Calculated properties

alpha-carbon tetrafluoride [C2/c] was studied in HSE06+D3 (remark: doubtful: two programs disagree under rev-vdW-DF2), where its mean atomic volume equals 13 Å^3/atom. When it is measured, the volume is 13.32 Å³/atom (diffraction).

Within GFN1-xTB (tight binding), 4H-germanium [P6_3/mmc] (uniaxial [0001] strain of +2%) is found to have a mean atomic volume of 25 Å^3/atom. As measured, unstrained Ge (Fd-3m) has a volume of 22.63 Å³/atom (diffraction).

NaP3O8 [C2/m] (-3% uniaxial strain along [001]) was studied in HSE, where its mean atomic volume equals 11 Å^3/atom.

Within r²SCAN, In4 Ni3 Sn1 [P4mm] (uniaxial [110] strain of +0.75%) is found to have a mean atomic volume of 18 Å^3/atom.

Within GGA-PBEsol, Ga4 Ge1 Pb4 S12 [P-42_1c] (+3.6% equibiaxial strain in (001)) is found to have a mean atomic volume of 24 Å^3/atom. In experiments on unstrained Ga4 Ge1 Pb4 S12 (P-421c), the volume is 23.43 Å³/atom (293 K, diffraction).

Cu1 Ir2 Zr3 [P4/mmm] was studied in SevenNet-0 (machine-learned potential), where its mean atomic volume equals 18 Å^3/atom.

Mo1 O6 Ta1 Ti1 [P-31c] (uniaxial [11-20] strain of +1.5%) was studied in GGA-PBEsol, where its mean atomic volume equals 11 Å^3/atom.

Within r²SCAN, Ru3AlCo3 [R3m] (-1.2% uniaxial strain along [0001]) (remark: not the ground state; doubtful) is found to have a mean atomic volume of 13 Å^3/atom.

Within SevenNet-0 (machine-learned potential), As6 Cd1 Sb2 Si4 Zn3 [P1] is found to have a mean atomic volume of 24 Å^3/atom.

Within r2SCAN+rVV10, Ge2 Mn1 Te4 [R-3m] (+1% equibiaxial strain in (0001)) is found to have a mean atomic volume of 28 Å^3/atom.

rock-salt GaN [Fm-3m] was studied in GGA-PBEsol, where its mean atomic volume equals 9 Å^3/atom. When GaN (P63mc) is measured, the volume is 11.52 Å³/atom (diffraction).

Mo1 Nb1 S6 Sn1 [P3m1] was studied in rev-vdW-DF2, where its mean atomic volume equals 20 Å^3/atom.